According to HSE06, A15 trimolybdenum silicide (uniaxially strained by -3% along [001]) has a calculated E_gap of 0.00 eV. Experimentally, unstrained Mo3Si (Pm-3n) has a band gap of 0 eV (a metal, no gap).
At the HISS+SOC level, Au2Pb5 (R-3m) (at 1.5 GPa) shows a calculated E_gap of 0.00 eV.
According to MGGAC, Co2AlSn2 (P-3m1) (+1% biaxial strain in the (10-10) plane) has a calculated E_gap of 0.00 eV.
According to HISS, tetragonal MgY2GaO (P4/mmm) has a calculated E_gap of 0.00 eV.
According to HSE06, monoclinic BeAs2 (C2/c) (+0.8% (001) biaxial strain) has a calculated E_gap of 1.05 eV.
At the HSE06 level, orthorhombic GaB2Sb3 (Imm2) shows a calculated E_gap of 0.57 eV.
At the SCAN level, hexagonal Na3Ba3As2Bi (P-62m) shows a calculated E_gap of 1.09 eV.
According to optB88-vdW, ε-bismuth sesquioxide (Pccn) (uniaxial ε_[100] = +2%, ε⊥ = 0) has a calculated E_gap of 2.25 eV. As measured, unstrained Bi2O3 (P21/c) has a band gap of 2.8 eV (approximate).
At the PBEsol level, orthorhombic Ce2O2Cl5 (Cmmm) shows a calculated E_gap of 0.00 eV.
At the HSE06+D3(BJ) level, monoclinic C10H8BrN3O2 (P21/m) (+2% (001) biaxial strain, out-of-plane dimension fixed) shows a calculated E_gap of 3.41 eV.
At the HSE06 level, tetragonal FeCo2Rh (I-4m2) (constrained to the FeIr2Rh lattice) shows a calculated E_gap of 0.00 eV.
According to r²SCAN+D3(BJ), triclinic C2H18CdN2O12S2 (P-1) (-0.8% (001) biaxial strain) (remark: doubtful: the cell isn't fully relaxed) has a calculated E_gap of 5.50 eV.
At the r²SCAN+rVV10 level, C2H2Cl4 (P21/c) shows a calculated E_gap of 5.48 eV.
At the HSE06 level, tetragonal BaTiSe3 (barium titanium selenide) (I4/mcm) shows a calculated E_gap of 0.55 eV. Experimentally, BaTiSe3 (P31c) has a band gap of 0.2 eV (lowest absorption edge in polarised infrared transmission).
At the PBEsol+DMFT level, tetragonal Nb4O5 (P42/nmc) shows a calculated E_gap of 0.00 eV.
At the rVV10 level, monoclinic C20H12I2N4O4 (Cc) shows a calculated E_gap of 1.07 eV.
According to PBEsol+DMFT, CaCo3CuB (P6/mmm) (+0.75% biaxial strain in the (0001) plane) has a calculated E_gap of 0.00 eV.
At the r²SCAN+rVV10 level, TaNbPdTe6 (Cm) shows a calculated E_gap of 0.00 eV.
According to PBEsol+U, Fe-langasite Sr3Fe3Si2NbO14 (parallel spins) has a calculated E_gap of 2.07 eV.
At the HSE06 level, TiVCr2N4 (P2/m) (remark: doubtful) shows a calculated E_gap of 0.00 eV.
According to OFR2, bismuthinite (Bi2S3) (Pnma) (at 2 GPa) has a calculated E_gap of 1.28 eV. As measured, Bi2S3 (Pnma) at ambient pressure has a band gap of 1.27 eV.
At the HSE12s level, monoclinic Sr2SOCl2 (C2) shows a calculated E_gap of 3.68 eV.
According to HSE06@PBE, h-BN (P63/mmc) (-2.4% uniaxial strain along [1-100]) has a calculated E_gap of 4.87 eV. When unstrained BN (hexagonal, P63/mmc) is measured, the band gap is 6.4 eV (approximate).
According to HSE06, monoclinic Fe6Ga2Al (C2/m) has a calculated E_gap of 0.00 eV.